First-principles data

| formula | symmetry | system | theory | remark | result | expt. |
|---|---|---|---|---|---|---|
| NiTi3Si4 | Pm | - | revPBE | doubtful: it includes the strain energy of another functional's geometry | heat of formation -0.5 eV/atom | - |
| AlGa2As3 | P3m1 | -2.25% biaxial strain in (0001), no Poisson relaxation | PET-OMat-S (machine-learned potential) | - | energy relative to the unstrained structure 12.45 meV atom⁻¹; ⟨σ_∥⟩ (tension positive) -3.931 GPa | - |
| Mo2HfCN2 | P-3m1 | - | MACE-MPA-0 (machine-learned potential) | - | elastic stiffness constant C44 78.34 GPa | - |
| InAlLi2Te4 | I-4 | - | r²SCAN | - | cell length a 6.435 angstrom; cell length c 12.25 angstrom; mass density 4.361 g/cm³; average distance from each atom to its closest neighbor 2.686 angstrom | - |
| B6N5As | Cm | - | PBE+D3 | - | heat of formation -0.8 eV/atom | - |
| RuPbO3 | Pm-3m | - | PBEsol | - | net magnetization 0.2 μB/atom | - |
| Pb2Si3C3Sn2 | R3m | - | r²SCAN | - | density of states N(E) averaged over approximately E_F ± 0.2 eV 0.324 states/eV per atom | - |
| GaS | R-3m | uniaxial strain ∥ [1-100]: -2% | HSE06@PBE | - | computed smallest valence-to-conduction band gap at the same k-point 2.426 eV | GaS (3-layer polytype, R-3m): band gap = 2.55 eV (film, room-temperature photoluminescence) |
| Ta2ScYO8 | P2 | - | r²SCAN | doubtful | directional harmonic mean hole mass ⟨1/m_h*⟩⁻¹ 2.626 m0 | - |
| WGe | P2_13 | same cell size and shape as RuGe | rev-vdW-DF2 | - | density of states N(E) averaged over approximately E_F ± 0.4 eV 0.572 states/eV per atom | - |
| Hg3Zn | I4/mmm | - | PBEsol | doubtful | average v_F 12.11 10⁵ m/s | - |
| SnInSr | P6_3/mmc | - | vdW-DF-C09 | - | volume 31 A^3/atom | - |
| TaSnS3Se | - | sheet | LDA | - | density of states N(E) averaged over approximately E_F ± 0.2 eV 0.390 states/eV per atom | - |
| La2AlTaO7 | Cmmm | - | MACE-MPA-0 (machine-learned potential) | without LO-TO splitting | highest Γ-point phonon frequency 785 cm⁻¹ | - |
| Sc3AlN4 | Cmmm | - | HSE06 | - | computed energy gap 1.3 eV | - |
| ScLuSi2O7 | C2 | - | PW91 | doubtful: it includes the strain energy of another functional's geometry | heat of formation -3.2 eV/atom | - |
| Mg2SeTe | R3m | - | PBEsol | - | mass density 3.579 g/cm³; average distance from each atom to its closest neighbor 2.628 angstrom; cell length a 4.370 angstrom; cell length c 21.48 angstrom; mean Mg-site bond distance (CN = 4) 2.683 angstrom | - |
| β-Mo2N | - | - | PET-MAD-S 1.6 (machine-learned potential) | - | volume 12 A^3/atom | volume = 11.76 Å³/atom (diffraction) |
| SnPbCa2O6 | I4/m | under 6 GPa pressure | HSE06@PBE | - | computed smallest valence-to-conduction band gap at the same k-point 2.623 eV | - |
| NbY | Cm | - | PBE | - | density of states N(E) averaged over approximately E_F ± 0.2 eV 1.343 states/eV per atom | - |
| MoCrCN | Cm | - | MACE-MPA-0 (machine-learned potential) | - | volume 9 A^3/atom | - |
| GeSi2O6 | C222 | +1% biaxial strain parallel to (001) | rigid-ion Morse (force field) | - | energy relative to the unstrained structure 1.205 meV atom⁻¹; ⟨σ_∥⟩ (tension positive) 1.291 GPa | - |
| lacunar spinel GaV4Se8 | F-43m | - | SCAN | doubtful: it includes the strain energy of another functional's geometry | heat of formation -0.9 eV/atom | - |
| Sn2S2SeTe | P3m1 | +2% biaxial strain parallel to (0001) | r²SCAN+rVV10 | - | density of states N(E) averaged over approximately E_F ± 0.2 eV 0.187 states/eV per atom | - |